crystal  symmetry  case  theory  remark  result  lab value
CsPbI$_{2}$Br  No. 62  -  SCAN  -  average volume per atom 45 Å^3/atom  CsPbI2Br (P21/m): volume = 48.16 Å³/atom (295 K, diffraction)
Na$_{6}$Si$_{3}$OS$_{8}$  No. 14  -  optB88-vdW  -  formation energy per atom -1.3 eV/atom  -
wulfenite (PbMoO4)  I41/a  -  DFT (PBEsol)  -  static k value 27  static permittivity = 40.6 (tetragonal, along c)
ErAu$_{2}$  No. 139  -  DFT (PBE)  -  formation energy per atom -0.9 eV/atom  -
rock-salt NbC  No. 225  -  revPBE+D3  -  isotropic modulus of rigidity 225 GPa; E (polycrystalline average) 548 GPa; ν (polycrystalline) 0.218; stiffness matrix element C11 749 GPa; stiffness matrix element C12 111 GPa; stiffness matrix element C13 111 GPa  shear modulus = 200 GPa (cubic, 293 K), Young's modulus = 580 GPa, Poisson's ratio = 0.22 (298 K), C11 = 620 GPa (rock salt, single crystal), C12 = 200 GPa (rock salt, single crystal)
Li$_{2}$PbGeS$_{4}$  No. 121  -  DFT (PBEsol)  -  formation energy per atom -0.8 eV/atom  -
Bi2Ge3O9  P63/m  -  rVV10  -  stiffness matrix element C33 79.2 GPa; stiffness matrix element C44 25.6 GPa; stiffness matrix element C66 39.7 GPa  -
antifluorite Mg$_{2}$Si  -  -  rVV10  -  formation energy per atom -0.1 eV/atom  formation enthalpy = -67 kJ/mol
Rb$_{2}$AgVS$_{4}$  No. 70  -  r²SCAN0  -  calculated electronic band gap 3.3 eV  -
YCd$_{4}$O(BO$_{3}$)$_{3}$  No. 8  with r2SCAN cell and atomic positions  hybrid DFT (HSE06)  -  calculated electronic band gap 3.8 eV  -
rock-salt HfC  -  -  vdW-DF3-opt2  -  bulk modulus 250 GPa  bulk modulus = 241 GPa (298 K)
Sr3Ga3TaSi2O14  P321  -  DFT (PBE)  -  clamped-ion dielectric permittivity ε(∞) 3.44  -
EuF3  Pnma  -  revPBE  it relaxed far from the starting structure  average volume per atom 15 Å^3/atom  volume = 12.74 Å³/atom (diffraction)
BaCoF$_{4}$  No. 36  -  HSE06+D3  in its own antiferromagnetic order  magnetic moment per atom 0.0 Bohr magnetons per atom  -
HgTe  No. 216  -  HSEsol  -  isotropic modulus of rigidity 16.4 GPa; E (polycrystalline average) 44.1 GPa; ν (polycrystalline) 0.341; stiffness matrix element C11 58.8 GPa; stiffness matrix element C12 39.8 GPa; stiffness matrix element C13 39.8 GPa  shear modulus = 14.7 GPa, Young's modulus = 39.4 GPa (290 K, Hill average from single-crystal stiffnesses), Poisson's ratio = 0.344 (isotropic average of measured elastic constants), C11 = 53.86 GPa (single crystal, 290 K, ultrasonic), C12 = 36.6 GPa (cubic)
double perovskite Ba2MgWO6  Fm-3m  -  r²SCANh  the highest polar mode's  ν$_{TO}$(Γ) 598 cm^-1  -
A15 V$_{3}$Ga  No. 223  -  optB86b-vdW  -  magnetic moment per atom 0.0 Bohr magnetons per atom  -
Ba$_{2}$TbNbO$_{6}$  No. 87  -  DFT (PBEsol)  -  formation energy per atom -3.2 eV/atom  -
rutile NiF$_{2}$  -  -  DFT (LDA)  -  lattice parameter a 4.545 Å; unit-cell parameter c 2.991 Å  a = 4.651, c = 3.084 Å (tetragonal)
cotunnite-type SrH$_{2}$  -  -  MS2  -  lattice parameter a 6.326 Å; cell parameter along the b axis 3.835 Å; unit-cell parameter c 7.283 Å  a = 6.361, b = 3.857, c = 7.303 Å (293 K, diffraction, on the paper's own axes)
SrMn$_{2}$As$_{2}$  No. 164  -  LAK  in its own antiferromagnetic order  magnetic moment per atom 0.0 Bohr magnetons per atom  -
Pb$_{7}$O$_{4}$(BO$_{3}$)Br$_{3}$  No. 15  -  r²SCAN+rVV10  -  average volume per atom 21 Å^3/atom  volume = 21.17 Å³/atom (293 K, diffraction)
orthorhombic LaGaO$_{3}$  No. 62  -  PBE+D3  -  lattice parameter a 5.536 Å; cell parameter along the b axis 7.820 Å; unit-cell parameter c 5.531 Å  a = 3.875 Å (perovskite, on the paper's own axes)
CoBr2  P-3m1  -  r²SCAN0  -  formation energy per atom -1.2 eV/atom  formation enthalpy = -55.5 kcal/mol (298 K)